Compound & Space group & Case & Method & Remark & Result & experimental value \\
\hline
PbGe$_3$Si & Imm2 & uniaxial [010] strain of -3% & PET-MAD-S 1.6 (machine-learned potential) & - & strain energy 5.993 meV per atom; uniaxial stress σ (positive in tension) -2.494 GPa & - \\
YHfSb & P4/nmm & - & r2SCAN+SOC & - & mean atomic volume 25.0 Å3/atom & - \\
Au$_8$Sn & I4/mmm & at the lattice parameters of Pt$_8$Sn & PBEsol+SOC & doubtful & near-Fermi-level density of states (DOS, window half-width ≈ 0.2 eV) 0.280 states/eV per atom & - \\
TiCuAl & Immm & at the lattice parameters of TiAuAl & r2SCAN & - & average nearest-neighbor distance ⟨d$_{NN}$⟩ 2.625 Å; average distance from the Cu site to its 11 nearest neighbors 2.807 Å & - \\
ZrMoSe3Te & P3m1 & - & rVV10 & - & softest optical mode frequency at q = 0 (negative if unstable) 28.35 cm-1 & - \\
Hf$_2$MoIn & P4/mmm & external pressure of 6 GPa & PET-OMat-S (machine-learned potential) & - & mean atomic volume 19.4 Å3/atom & - \\
strontium metaniobate & C2/m & - & RS-DDH & - & calculated min. direct gap 5.988 eV & SrNb2O6 (P21/c): band gap = 4.18 eV (powder, UV-vis diffuse reflectance absorption edge) \\
MoIr & P4/mmm & - & MS-B86bl & - & ΔE$_f$ -0.32 eV/atom & - \\